Compound & Symmetry & Case & Theory & Remark & Result & lab value \\
\hline
tetragonal IrRhNiAl3 & P4mm & - & PET-OMat-S (machine-learned potential) & without LO-TO splitting & highest Γ-point phonon frequency 393 cm-1 & - \\
trigonal Sc2InN3 & P-3m1 & +3% biaxial strain in the (0001) plane & PBE & - & calculated Eg^dir 2.218 eV & - \\
tetragonal SnIn2S2Te2 & I-4m2 & - & LDA & doubtful: it includes the strain energy of another functional's geometry & formation enthalpy -0.3 eV/atom & - \\
rhombohedral CuAlTi2O6 & R3 & -1.5% biaxial strain in the (0001) plane & r2SCAN & - & mean atomic volume 10 Å³ per atom & - \\
hexagonal YAlO3 & - & - & PBE0@PBE & - & calculated VBM–CBM gap 6.0 eV & - \\
HfNbO4 & P-4m2 & +2% biaxial strain in the (001) plane & PBE & - & energy difference ΔE with respect to the unstrained lattice 14.83 meV atom⁻¹; mean in-plane stress σ∥ (positive = tensile) 10.88 GPa & - \\
hexagonal WS2 & P6_3/mmc & +1.2% uniaxial strain along [11-20] & GFN1-xTB (tight binding) & - & mean atomic volume 17 Å³ per atom & unstrained WS2 (P63/mmc): volume = 17.68 Å³/atom (diffraction) \\
trigonal ordered HgS0.5Se0.5 & P3m1 & - & PBEsol & - & lowest optical phonon frequency at Γ (imaginary shown as negative) 19.51 cm-1 & - \\
Pt6GeSi2 & P-6 & - & PET-OMat-S (machine-learned potential) & - & incompressibility 193 GPa & - \\
hexagonal AuMg & P6_3/mmc & - & LDA & - & mean atomic volume 20 Å³ per atom & AuMg (Pm-3m): volume = 17.31 Å³/atom (diffraction) \\
monoclinic Sn2Ge3SiN8 & Cm & +1% biaxial strain in the (001) plane & PBEsol & - & mean atomic volume 11 Å³ per atom & - \\
6H-SiC & P63mc & started as P63mc & PBE+D3(BJ) & doubtful: it includes the strain energy of another functional's geometry & E − E(Pmma) -793.7 meV atom⁻¹ & - \\
monoclinic ordered Si1.5Ge1.5N4 & Pm & - & PET-MAD-S 1.6 (machine-learned potential) & - & mean atomic volume 11 Å³ per atom & - \\
tetragonal Sr2ZrSnO6 & P4/mbm & - & rigid-ion Morse (force field) & - & mean atomic volume 14 Å³ per atom & - \\
PtCu3Sn4 & P2/m & - & PET-OMAD-S (machine-learned potential) & - & incompressibility 95 GPa & - \\
hexagonal In2GaAlO6 & P-6m2 & - & r2SCAN & - & elastic Debye temperature θD 562.5 K & - \\